DFT results

Compound  Space group  Case  Theory  Remark  Result  observed
cubic Nb₇Co  Pm3̄  -  N12-SX  -  DOS near EF (about ±0.2 eV) 0.694 states/eV per atom  -
monoclinic RhPd₃  C2/m  -  GGA-PBEsol  doubtful  DOS near EF (about ±0.2 eV) 2.016 states/eV per atom  -
Au2GaPb2  Cmc21  -  GGA-PBEsol  -  DOS near EF (about ±0.2 eV) 0.307 states/eV per atom  -
cubic CsVBr₆  F4̄3m  -  LDA  -  V/N 29.9 Å³/atom  -
monoclinic SrCr₂O₅  P2₁/m  at the lattice parameters of SrV₂O₅  r²SCAN  -  calculated VBM–CBM gap 0.00 eV  -
monoclinic BaSr₂Mg₃O₆  C2  -  HSE  -  minimum first-shell distance around Sr 2.505 angstrom; longest center-to-vertex distance in the Sr coordination polyhedron 2.537 angstrom  -
δ′-NbN  P63/mmc  +3% uniaxial strain along [11-20], other dimensions held  r²SCAN  -  calculated VBM–CBM gap 0.00 eV  unstrained NbN (phase not stated): band gap = 0 eV (a metal, no gap)
orthorhombic ordered Cs₀.₇₅Na₀.₂₅Se  Immm  -  SevenNet-l3i5 (machine-learned potential)  -  compression modulus 11 GPa  -
monoclinic ZrTiGeSi₃  C2  +2.4% strain applied along the [001] axis  r²SCAN  -  calculated VBM–CBM gap 0.00 eV  -
tetragonal K₂Ca₂SbBi  P4mm  -  HSE  -  C33 31.48 GPa; C44 6.98 GPa; Voigt-Reuss-Hill Poisson ratio ν_VRH 0.271; polycrystalline longitudinal elastic wave velocity vl 3.064 km s⁻¹; speed of sound (shear waves, polycrystal) 1.718 km s⁻¹; ΘD (elastic) 166.1 K  -
monoclinic BaTa₂Se₂S₄  Cm  -  HSE  -  lattice parameter a 11.88 angstrom; b 4.720 angstrom; unit-cell edge length c 9.550 angstrom; calculated density 5.194 g/cm^3; average nearest-neighbour interatomic distance 2.426 angstrom; conventional unit-cell parameter β 110.3 deg  -
Sn3Pb3S2Te4  Pm  -1% uniaxial strain along [100]  HSE  -  lattice parameter a 7.591 angstrom; b 4.422 angstrom; unit-cell edge length c 11.12 angstrom; calculated density 6.909 g/cm^3; average nearest-neighbour interatomic distance 2.904 angstrom; minimum first-shell distance around Sn 2.675 angstrom  -
Cu3Ti-type Cu₃Sn  -  [010], [100] shear strain component = +3%  GGA-PBEsol  -  DOS near EF (about ±0.2 eV) 0.266 states/eV per atom; strain energy Es 2.560 meV per atom; tangential stress 1.903 GPa  -
rhombohedral LaAlO3  R-3c  +4.5% shear strain between [0001] and [11-20]  GGA-PBEsol  -  photon energy at which the absorption coefficient reaches 10 μm⁻¹ 4.895 eV; reflectance R at λ = 589 nm 14.87 %; RI at 589 nm 2.255; optical constant k at λ = 589 nm 0.000; RI at 193 nm 2.446; optical constant k at λ = 193 nm 0.698  unstrained LaAlO3 (R-3c): refractive index = 2 (at 1240 nm, spectroscopic ellipsometry)
La4GeSi3  Pmm2  -  PET-MAD-S 1.6 (machine-learned potential)  -  V/N 25.8 Å³/atom  -
ZrTi3B2  P-1  +0.75% biaxial strain in the (100) plane  r²SCAN  -  lattice parameter a 5.521 angstrom; b 5.569 angstrom; unit-cell edge length c 6.272 angstrom; calculated density 5.019 g/cm^3; average nearest-neighbour interatomic distance 2.193 angstrom; minimum first-shell distance around Zr 2.484 angstrom  -